crystal	symmetry	method	remark	result	expt.
Zr3Te2S4	P3m1	r2SCAN+rVV10	-	ε_2^inter(0.5 eV) 0.14; ε_2^inter(0.75 eV) 3.9; ε_2^inter(1 eV) 6.2; ε_2^inter(1.25 eV) 11; ε_2^inter(1.5 eV) 21; ε_2^inter(2 eV) 6.5	-
Gd3Tl5 intermetallic	Cmcm	r2SCAN meta-GGA	-	highest spin moment in any atom-centred sphere 7.25 Bohr magnetons; altermagnetic stabilisation energy, min E_other − min E_AM -9.1 meV per magnetic atom	-
K2LaIO6	Fm-3m	r2SCAN meta-GGA	-	potassium 3p occupation number per atom 6.0; occupied K 3p band centre relative to the VBM -11.71 eV; lanthanum 5d occupation number per atom 1.3; occupied La 5d band centre relative to the VBM -2.93 eV; lanthanum 4f occupation number per atom 0.3; occupied La 4f band centre relative to the VBM -1.84 eV	-
Ag2AuZn intermetallic	I4/mmm	r2SCAN meta-GGA	-	C11 147 GPa; C12 87.1 GPa; C13 112 GPa; C33 119 GPa; C44 53.4 GPa; C66 23.1 GPa	-
C13H13N5O6	P-1	r2SCAN+rVV10	-	effective hole mass along a direction 2 degrees from the crystallographic b axis 1.9 m0; effective mass of holes at 11° to the c-axis 39 m0	-
indium tungsten oxide In6WO12	R-3	r2SCAN meta-GGA	-	C11 252 GPa; C12 132 GPa; C13 128 GPa; C33 291 GPa; C44 81.7 GPa; C14 -15.6 GPa	-
Y8Sn3Te4Se	R-3m	r2SCAN+rVV10	-	reflectivity at 450 nm 33 %; reflectivity at 550 nm 36 %; reflectivity at 633 nm 36 %; reflectivity at 650 nm 36 %	-
CaAu6In intermetallic	Pm-3	r2SCAN meta-GGA	-	N_3d(E_F) of Ca in states/(eV·Ca atom) 0.23; N_5d(E_F) of Au in states/(eV·Au atom) 0.061; N_5s(E_F) of In in states/(eV·In atom) 0.10; N_5p(E_F) of In in states/(eV·In atom) 0.46	-
lithium actinium silver oxide LiAc4AgO8	Cmmm	r2SCAN+SOC	-	valence-band spin splitting Δ_v 0.00 meV; valence-band spin-splitting constant 0.00 eV Å; conduction-band spin splitting 0.00 meV; conduction-band spin-splitting coefficient α 0.00 eV Å	-
nickel platinum fluoride NiPtF2	R-3m	r2SCAN+U+rVV10	-	E_f -1.18 eV/atom	-
Ca6Cu3Ge5	Cm	r2SCAN meta-GGA	-	ħω_p 2.39 eV; rms Fermi velocity ⟨v_F²⟩^(1/2) 3.67 ×10⁵ m/s; λ × ρ_0 36.8 ×10⁻¹⁶ Ω m²; ħω_p,min 0.74 eV; largest principal value of ω_p 3.46 eV; ρλ along the most favorable axis 18.2 ×10⁻¹⁶ Ω m²	-
Cr6CN	P-1	r2SCAN meta-GGA	-	magnetic moment 0.00 μ_B/atom	-
LaNpO2Te	Cmcm	r2SCAN meta-GGA	-	magnetic moment 0.80 μ_B/atom	-
gallium bismuth arsenide Ga2BiAs	P-4m2	r2SCAN+rVV10	-	calculated electronic band gap E_g with SOC included 0.00 eV	-
SrIrPt intermetallic	Imma	r2SCAN meta-GGA	-	absorption cross section per particle volume (C_abs/V) for a small sphere immersed in water, 400 to 700 nm 17 μm²/μm³; absorption cross section per particle volume (C_abs/V) for a small sphere immersed in water, 700 to 1350 nm 3.3 μm²/μm³	-
Na2C2O4	P21/c	r2SCAN meta-GGA	-	first-order pressure coefficient of the electronic gap -45.0 meV/GPa; calculated derivative of the band gap with respect to ln V 1.76 eV; calculated slope of the minimum direct gap vs. ln(V/V_0) 1.62 eV; incompressibility K 39.2 GPa	-
magnesium cadmium sulfide MgCd2S3	Cmc2_1	r2SCAN meta-GGA	-	electric field gradient V_zz at Mg -0.026 ×10²¹ V/m²; Mg-site field-gradient asymmetry parameter 0.74; modulus of the magnesium nuclear quadrupole coupling e²Qq/h 0.126 MHz; highest Mg NQR frequency 0.035 MHz; electric field gradient V_zz at Cd 0.62 ×10²¹ V/m²; Cd-site field-gradient asymmetry parameter 0.22	-
weberite Ca2Sb2O7	-	r2SCAN meta-GGA	-	C44 100 GPa; C55 84.6 GPa; C66 110 GPa	-
C5H8N4OS	P2_1/c	r2SCAN+rVV10	-	V/N 9.6 Å³ per atom	volume 10.23 Å³/atom (293 K, diffraction)
HfTiCu intermetallic	I4mm	r2SCAN meta-GGA	-	unscreened Drude plasma frequency ħω_p 3.35 eV; lowest bare plasma energy over all polarisations 2.73 eV; ħω of the lowest plasmon 15.13 eV; percentage of solar radiation absorbed by an opaque slab 41 %; light transmittance τ_v of a 10 nm layer 16 %; width of the energy range where the principal components of Re ε differ in sign 0.00 eV	-
iron gallium carbide Fe6Ga2C	P4/mmm	r2SCAN meta-GGA	-	absorption cross section per particle volume (C_abs/V) for a small sphere immersed in water, 400 to 700 nm 14 μm²/μm³; absorption cross section per particle volume (C_abs/V) for a small sphere immersed in water, 700 to 1350 nm 4.8 μm²/μm³	-
KAg2 intermetallic	P6_3/mmc	r2SCAN meta-GGA	metallic, and in good metals electrons carry most of the heat	K/G 2.20; longitudinal sound velocity 3.23 km/s; shear wave velocity 1.72 km/s; average elastic wave velocity v_m 1.92 km/s; Debye characteristic temperature 198 K; lower limit of lattice thermal conductivity 0.45 W/(m K)	-
calcium cadmium osmium oxide Ca2CdOsO6	R3	r2SCAN meta-GGA	-	electric field gradient V_zz at Cd 4.28 ×10²¹ V/m²; Cd-site field-gradient asymmetry parameter 0.00	-
Hf4GaC2Bi	P-6m2	r2SCAN meta-GGA	-	average QTAIM charge of Hf 1.65 e; average QTAIM charge of Ga -1.10 e; average QTAIM charge of C -2.29 e; average QTAIM charge of Bi -0.91 e	-